Calculated properties

With r2SCAN+rVV10, we obtain for the (105) surface of SrNi2Sb2 [I4/mmm] (no spin) an electron work function of 3.42 eV.

Calculations on interstitial Br (Br_i) in SnIn4Se4 [Pa-3, cubic] with the study of a defect (r2SCAN, against HSE06's band edges) yield a defect formation enthalpy at mid-gap E_F under the growth conditions most favourable to the defect of 0.89 eV and an interstitial E_f at E_F = E_g/2 (elemental chemical potential) of -0.32 eV.

With HSE06+D3, we obtain for ZnSrOTe [P63mc, hexagonal] a calculated E_g (direct) of 3.06 eV, a calculated fundamental gap including spin–orbit effects of 2.77 eV, a D_calc of 5.49 g/cm^3 and a signed distance to the hull of all other phases (positive above) of -9 meV/atom.

Calculations on CdMg2TeSe2 [Imm2, orthorhombic] with r2SCAN+rVV10 yield a D_calc of 4.28 g/cm^3, a signed distance to the hull of all other phases (positive above) of 64 meV/atom and a crystal binding energy relative to isolated atoms of 3.23 eV atom⁻¹.

Calculations on MoTmO4 [P2/c, monoclinic] (spin polarisation off) with r2SCAN yield a V/N of 11.6 Å³/atom.

Calculations on the (20-21) surface of 4H-BaRhO3 [P63/mmc] with r2SCAN yield a surface formation energy of 1.03 J m-2.

With r2SCAN, we obtain for Fe8MnTa3 [R3m, rhombohedral] a maximum magnetic moment on an individual atom of 3.63 μ_B, a μ_0M of 1.45 T, a magnitude of the spin polarisation P at the Fermi energy of 12 % and a ferromagnetic stabilization energy relative to the lowest competing magnetic order of 32 meV per magnetic atom.

With r2SCAN+D4, we obtain for BiSb3Te6 [R3m, rhombohedral] a shear modulus G of 18 GPa and a modulus of elasticity in tension of 45 GPa. Experimentally, BiSb3Te6 (alloy, R-3m) has a shear modulus of 20 GPa (ultrasonic pulse-echo). Experimentally, Bi0.5Sb1.5Te3 (alloy, R-3m) has a Young's modulus of 48 GPa (polycrystal, spark plasma sintered, grain size about 0.5 um, pulse-echo).

With r2SCAN, we obtain for In2Ba2O5 [P21/c, monoclinic] a shear modulus G of 11 GPa and a modulus of elasticity in tension of 30 GPa.

With r2SCAN, we obtain for the (30-32) surface of HfPdGa [P-62m] an electron work function of 4.08 eV.

Calculations on AlZn5La2 [Amm2, orthorhombic] with r2SCAN+rVV10 yield a heat of formation of -0.39 eV atom⁻¹.

Calculations on YMgGe [P-62m] with r2SCAN yield a net spin moment of 0.30 Bohr magnetons per atom.

Calculations on Y3AsO6 [R-3, rhombohedral] with r2SCAN yield a V/N of 14.3 Å³/atom.

With r2SCAN, we obtain for AlLiS2 [I-42d, tetragonal] a D_calc of 2.06 g/cm^3, a signed distance to the hull of all other phases (positive above) of -87 meV/atom and a crystal binding energy relative to isolated atoms of 4.24 eV atom⁻¹.

With r2SCAN, we obtain for the (10-1) surface of NaBa16Cu31O32 [C2/m] (remark: may be polar) a surface formation energy of 0.83 J m-2.

Calculations on Ta4C3 [R3m, rhombohedral] with r2SCAN yield a heat of formation of -0.65 eV atom⁻¹.

With r2SCAN, we obtain for AlNi2Tb2 [Cmmm, orthorhombic] (elements: metals) a minimum swap energy ΔE_swap over pairs of unlike atoms of 1.37 eV.

Calculations on GaLa2Te [Cmcm, orthorhombic] with r2SCAN yield a D_calc of 6.25 g/cm^3, a signed distance to the hull of all other phases (positive above) of 34 meV/atom, a crystal binding energy relative to isolated atoms of 4.50 eV atom⁻¹ and a density of states at the Fermi energy of 0.36 per eV per atom.

With r2SCAN, we obtain for Ba2Sn(AsO4)2 [R-3m] a heat of formation of -2.08 eV atom⁻¹.

Calculations on NiCr3P4 [Pm, monoclinic] with r2SCAN yield a maximum magnetic moment on an individual atom of 1.87 μ_B, a μ_0M of 0.00 T, a magnitude of the spin polarisation P at the Fermi energy of 0.00 % and a ferromagnetic stabilization energy relative to the lowest competing magnetic order of -34 meV per magnetic atom.

Calculations on Ag3PSe4 [Pmn21] with r2SCAN yield a heat of formation of -0.16 eV atom⁻¹.

With r2SCAN, we obtain for the (0 2 1) surface plane of Ag2Mg2Li [Cmcm, orthorhombic] an electron work function of 3.27 eV.

Calculations on LaSb3Se6 [P21/m, monoclinic] with HSEsol yield a V/N of 28.3 Å³/atom.

Calculations on Hf5Pb5O14 [P1, triclinic] with r2SCAN+U+rVV10 yield a calculated energy band gap of 1.21 eV.